DFT results

Task: estimate the rVV10 result for NbS2 (R-3m) (at 1 GPa).
Answer: lowest q = 0 optical phonon frequency ν_opt (minus sign if imaginary) 206.7 1/cm

Q: What does r²SCAN give for Ag₂Ca₂SrZn (C2/m)?
A: The volume per atom is 26.4 Å³ per atom.

Q: What does HSE give for CsRbKBi (F-43m) (on the lattice of CsRbKSb)?
A: The computed smallest valence-to-conduction band gap at the same k-point is 1.101 eV.

Q: What does HSE06+BSE give for O₈Ta₂W (Cm)?
A: The binding energy of the lowest zero-momentum exciton is 0.610 eV and the index of refraction n at a wavelength of 589 nm accounting for electron-hole attraction is 2.346.

Task: estimate the r2SCAN+D3(BJ)-ATM result for O₂Sr (Immm).
Answer: volume per atom 15.1 Å³ per atom
In the lab, O2Sr (I4/mmm) shows a volume of 13.76 Å³/atom (diffraction).

Q: What does r²SCAN give for Al₂GaP₃ (P3m1) (ε_[0001] = -2.4%, uniaxial)?
A: The computed smallest valence-to-conduction band gap at the same k-point is 2.244 eV.

Task: estimate the MS0 result for K2OsO2Br2Cl2 (Fmmm).
Answer: computed energy gap 2.09 eV

Q: What does r²SCAN give for Cu₃Ti₄W (P4/mmm)?
A: The net magnetic moment μ is 0.30 μB per atom.

Task: estimate the GLLB-SC result for tetragonal CHN (I4mm) (at 6 GPa).
Answer: computed energy gap 8.59 eV

Q: What does HSE give for ordered Si₀.₅Ge₀.₂₅Sn₀.₂₅ (Fmm2) (at 2 GPa)?
A: The computed energy gap is 0.42 eV.

Task: estimate the PET-OMat-S (machine-learned potential) result for MnBi2 (Pnnm) (on the lattice of MnSb2) (remark: without LO-TO splitting).
Answer: maximum zone-center phonon frequency (no LO-TO splitting) 301 1/cm

Q: What does GGA-PBEsol give for Cs4Br3I (Cmmm)?
A: The volume per atom is 48.8 Å³ per atom.

Task: estimate the WC result for TiRu2 (P-6m2).
Answer: computed energy gap 0.00 eV

Task: estimate the HSE result for InSTl (Cmcm) ((001) in-plane biaxial strain of -2.4%, no out-of-plane cell relaxation).
Answer: computed energy gap 0.00 eV

Task: estimate the r²SCAN result for MgScCuSn (F-43m) (on the lattice of MgScPdSn) (remark: doubtful).
Answer: DOS within ~0.2 eV of E_F 0.373 states/eV per atom and ⟨v_F⟩ 4.832 10⁵ m/s

Task: estimate the GGA-PBEsol result for AlB₂O₆Sr (R3̄).
Answer: elastic tensor component C33 97.56 GPa, elastic tensor component C44 25.03 GPa, ν (Hill average) 0.335, polycrystalline P-wave velocity 6.629 km s⁻¹, polycrystalline shear wave velocity 3.302 km s⁻¹ and elastic Debye temperature θ_D 499.3 K